Computed values

DFT-PBEsol run on tetragonal CuCr2S4 (space group I41/amd), (001) biaxial strain, ε = +1% finished: net magnetic moment μ = 0.7 Bohr magnetons per atom [measured: unstrained CuCr2S4 (thiospinel, Fd-3m): saturation moment per atom 0.7143 μB]